Calculated properties

[GGA-PBE] CrTiC2 in R-3m, rhombohedral: DOS near E_F (about ±0.2 eV) = 0.518 states/eV per atom, average Fermi velocity = 2.718 10⁵ m/s
[GGA-PBEsol] manganese in Im-3m, cubic, at 6 gigapascals (remark: doubtful): largest atomic spin magnetic moment = 0.592 μB; vs lab value: Mn (α, I-43m) at ambient pressure: ordered moment 1.9 μB (for Mn, site I, low temperature)
[GGA-PBE] Sn2GeSiO8 in Cmm2, orthorhombic, -1% (001) biaxial strain: conduction-band effective mass = 0.22 m₀
[r2SCAN+D3(BJ)] hexagonal gallium(II) sulfide, +1.6% (0001) biaxial strain: calculated band gap = 1.69 eV; vs lab value: unstrained GaS (P63/mmc): band gap 2.5 eV
[BLYP] CrMoN2 in P-3m1: calculated band gap = 0.00 eV
[LDA] fcc cobalt: DOS near E_F (about ±0.2 eV) = 1.267 states/eV per atom, average Fermi velocity = 3.435 10⁵ m/s, spin polarization P close to the Fermi level = -53.92 %, polycrystalline shear modulus in the Voigt-Reuss-Hill approximation = 124.2 GPa, Young's modulus (Voigt–Reuss–Hill average) = 321.9 GPa, elastic stiffness c11 = 357.9 GPa; vs lab value: Young's modulus 199.7 GPa (β (fcc), 298 K), C11 225 GPa (298 K); Co (P63/mmc): shear modulus 76.532 GPa
[PBE+D3(BJ)] Janus SnSSe in P3m1, trigonal: calculated band gap = 0.75 eV; vs lab value: SnSSe (alloy, P-3m1): band gap 1.59 eV (nanostructure, diffuse reflectance)
[GGA-PBE] ZnTlY3P4 in P-43m, cubic: formation enthalpy = -0.83 eV per atom